Experiment gives ZnIn2S4 (Fd-3m) a volume of 21.21 Å³/atom (diffraction). Within r2SCAN+rVV10, cubic ZnIn$_2$S$_4$ in Fd-3m is found to have an average volume per atom of 21.3 Å³ per atom.
Y$_3$Ni in Cmcm was studied in r²SCAN, where its average volume per atom equals 26.9 Å³ per atom.
Within r²SCAN, SrMgBiH in P-3m1 is found to have an average volume per atom of 25.6 Å³ per atom.
ThHfO$_4$ in P2/c was studied in r²SCAN, where its average volume per atom equals 13.6 Å³ per atom.
Within r²SCAN, LuPtP in P-6m2 is found to have an average volume per atom of 18.2 Å³ per atom.
La$_2$RhN$_3$ in Immm was studied in GGA-PBE, where its average volume per atom equals 15.6 Å³ per atom.
Within r2SCAN+rVV10, Ra2ScPaO6 in Fm-3m is found to have an average volume per atom of 15.9 Å³ per atom.
La$_2$Mg in I4/mmm was studied in GGA-PBEsol, where its average volume per atom equals 31.3 Å³ per atom.
La$_3$Si$_2$As$_2$ in R-3m was studied in r2SCAN+rVV10, where its average volume per atom equals 25.9 Å³ per atom.
Within HSE06+D3, Ca$_2$BrF$_2$ in P4/nmm is found to have an average volume per atom of 19.9 Å³ per atom.
Li2GeSe3 in Cmc21 was studied in r²SCAN, where its average volume per atom equals 23.9 Å³ per atom.
Within r²SCAN, Li$_4$Zn(CN$_2$)C in P-6m2 is found to have an average volume per atom of 10.8 Å³ per atom.
Within r²SCAN, Ba$_2$LaVO$_6$ in Cmc2$_1$ is found to have an average volume per atom of 18.4 Å³ per atom.
Within r2SCAN+rVV10, TlMo$_3$Se$_3$ in P6$_3$/m is found to have an average volume per atom of 22.4 Å³ per atom.
Within r2SCAN+rVV10, Tl$_2$W$_2$O$_7$ in Amm2 is found to have an average volume per atom of 14.8 Å³ per atom.
Ca2RuH4 in I4/mmm was studied in r²SCAN, where its average volume per atom equals 12.7 Å³ per atom.